Computed values

Formula, Space group, Case, Functional, Remark, Heat of formation [eV/atom], experiment
Hg₂Be₃S₄Se, "R3m, No. 160", -, WC, doubtful: it includes the strain energy of another functional's geometry, -0.56, -
KHgBr₃, "R3c, No. 161", -, LAK, doubtful: it includes the strain energy of another functional's geometry, -1.18, KHgBr3 (phase not stated): formation enthalpy = -550.2 kJ/mol
CuAu-I GaAlAs₂, -, -, r2SCAN, -, -0.54, -
In₄Ga₄SSe₇, "P3m1, No. 156", -, PBE+D3(BJ), -, -0.53, -
titanium orthosilicate, "Cmmm, No. 65", -, LDA, -, -3.26, -
PtNi, "Pmmn, No. 59", -, r2SCAN, doubtful: it includes the strain energy of another functional's geometry, -0.07, "PtNi (P4/mmm): formation enthalpy = -0.096 eV/atom (298 K, calorimetry)"
YNbO4, P-4m2, -, MS2, doubtful: it includes the strain energy of another functional's geometry, -3.05, -
InGaSe2, R3m, -, PBEsol+D3, -, -0.51, -
In3Ga2P2As3, R3m, -, r2SCAN+D3(BJ), doubtful: it includes the strain energy of another functional's geometry, -0.35, -
Ti₃V₅C₄, "P3m1, No. 156", -, PBE, -, -0.45, -
greenockite (cadmium sulfide), -, input structure: wurtzite (B4), revPBE+D3(BJ), doubtful: it includes the strain energy of another functional's geometry, -0.68, "formation enthalpy = -34.5 kcal/mol (α, wurtzite, 298 K)"
thallium bismuth sulfide, "P6₃/mmc, No. 194", -, LDA, -, -0.46, -
Mn5Co3Pt2, P4/mmm, -, PBEsol, doubtful: it includes the strain energy of another functional's geometry, -0.07, -
In₃GaSe₃S, "P3m1, No. 156", -, LDA, doubtful: it includes the strain energy of another functional's geometry, -0.51, -
SrGd₂Si₂Se₈, "Cc, No. 9", -, PBE+U, -, -1.53, -
Ni₂AuSn, "Fm3̄m, No. 225", -, PBEsol, -, -0.17, -
Sc₃InGa₂N₆, "C2, No. 5", -, rSCAN, doubtful: it includes the strain energy of another functional's geometry, -1.09, -
Ga4PAs3, Amm2, -, PBE, -, -0.36, -
K₂AuP, "Cmcm, No. 63", -, PBE, -, -0.51, -
Mg₃NF₃, "Pm3̄m, No. 221", -, PBE, -, -2.53, -
ideal beta-cristobalite germanium dioxide, -, -, PBEsol, -, -1.52, GeO2 (phase not stated): formation enthalpy = -536.8 kJ/mol (298 K)
Pt₆TeSe₅, "R32, No. 155", -, PBEsol, doubtful: it includes the strain energy of another functional's geometry, -0.04, -
CoNiSn8, C222, -, vdW-DF-cx, -, -0.07, -
InGaSeTe, "C2, No. 5", -, PBE, -, -0.34, -